Q: What does PBEsol give for C substituting for N (site 2 of 3) in Ga2Al2N3As in Pm (16.7% C)?
A: The lattice parameter a is 5.567 Å, the length of lattice vector b is 3.216 Å, the length of lattice vector c is 5.966 Å, the average distance from the dopant site to its 4 nearest neighbors is 1.989 Å and the volume change per atom is -0.055 %.

Task: estimate the PBE result for a zinc atom occupying a platinum lattice site (Zn_Pt) (6-fold site) in Pt5Ba in #191 (3.33% Zn doping).
Answer: lattice parameter a 5.611 Å, length of lattice vector c 4.340 Å, average distance from the dopant site to its 6 nearest neighbors 2.691 Å and volume change per atom -0.127 %

Q: What does r2SCAN give for Ge7Si5 in #1?
A: The lattice parameter a is 5.568 Å, the length of lattice vector b is 6.819 Å and the length of lattice vector c is 7.869 Å.

Task: estimate the PBE result for an arsenic atom occupying a selenium lattice site (As_Se) in ordered CdSe0.5Te0.5 in #115 (substituted fraction x = 1/8).
Answer: lattice parameter a 4.530 Å, length of lattice vector c 6.399 Å, average distance from the dopant site to its 4 nearest neighbors 2.628 Å and volume change per atom -0.291 %

Task: estimate the r2SCAN result for PbPtTh in #189.
Answer: lattice parameter a 7.652 Å, length of lattice vector c 4.367 Å, crystal density 14.27 g/cm³, average nearest-neighbor distance 2.949 Å and mean bond length at the Pt site for 9-fold coordination 3.057 Å

Q: What does r2SCAN give for Si in P43212?
A: The lattice parameter a is 5.668 Å, the length of lattice vector c is 6.844 Å, the crystal density is 2.546 g/cm³, the average nearest-neighbor distance is 2.365 Å and the mean bond length at the Si site for 4-fold coordination is 2.375 Å.
Experimentally, Si (P43212) has a = 5.69, c = 6.77 Å (nanostructure, selected-area electron diffraction). Experimentally, Si (cubic, Fd-3m) has a density of 2.33 g/cm³ (298 K).

Task: estimate the PBE result for a zirconium atom occupying an yttrium lattice site (Zr_Y) in In2Sc2YN5 in #160 (substituted fraction x = 1/4).
Answer: lattice parameter a 3.312 Å, length of lattice vector c 39.84 Å, average distance from the dopant site to its 6 nearest neighbors 2.289 Å and volume change per atom -0.989 %

Task: estimate the PBEsol result for a copper atom occupying a silver lattice site (Cu_Ag) in AgAuTa6 in #200 (substituted fraction x = 1/4).
Answer: lattice parameter a 5.168 Å, average distance from the dopant site to its 12 nearest neighbors 2.821 Å and volume change per atom -0.681 %